Formula  Space group  Case  Theory  Bulk modulus [GPa]  measured
SrMnSi2  I4/mmm  -  MACE-MPA-0 (machine-learned potential)  64  -
Ba2Sc2CAs2  P-6m2  -  SevenNet-l3i5 (machine-learned potential)  54  -
BaLi2  P6/mmm  -  PBE+D3  10  -
SrBiO2Cl  Cmcm  -  DFT (LDA)  53  -
In2GaNAs2  P3m1  -  DFT-PBEsol  73  -
Mn  Fm-3m  -  PET-OMat-S (machine-learned potential)  75  Mn (I-43m): bulk modulus = 131 GPa (powder, X-ray diffraction in a diamond anvil cell to 42 GPa)
InGaY2N4  Pm  -  MACE-MPA-0 (machine-learned potential)  100  -
MoPtNi  Imm2  -  DFT (LDA)  308  -
Sn4S7Te  R3m  -  SevenNet-l3i5 (machine-learned potential)  32  -
ordered In0.5Al0.5N  P-4m2  -  DFT-PBEsol  166  -
Mg2ScGa3O8  Cm  -  MACE-MPA-0+D3(BJ) (machine-learned potential)  162  -
ordered In0.75Al0.25P  Pmm2  keeping the In3AlAs4 lattice  PET-OMAD-S+D3(BJ) (machine-learned potential)  45  -
Pb3ZnTe4  Cmmm  -  PET-MAD-S 1.6 (machine-learned potential)  41  -
Ta2NbN3  P-6  -  PET-MAD-S 1.6 (machine-learned potential)  271  -
Fe2MnNi  P4/mmm  -  MACE-MPA-0 (machine-learned potential)  158  -
Sc3AuN  Pm-3m  -  DFT (LDA)  140  -
ZrNbSe2Te2  P2/m  -  DFT-PBEsol  32  -
CoIrTi2CuAl5  Pm  -  SevenNet-0 (machine-learned potential)  144  -
VBC  P-6m2  -  PET-OMat-S (machine-learned potential)  274  -
YAlN2  P3m1  -  MACE-MPA-0 (machine-learned potential)  180  -
Sn3S5Se  P3m1  -  PET-OMAD-S+D3(BJ) (machine-learned potential)  44  -
Ga4P2AsSb  R3m  keeping the In4P2AsSb lattice  DFT-PBEsol  19  -
fcc Au  -  -  DFT-PBE  140  bulk modulus = 173.2 GPa (298 K, isothermal)
LiAu3  Pm-3m  -  RPBE  88  -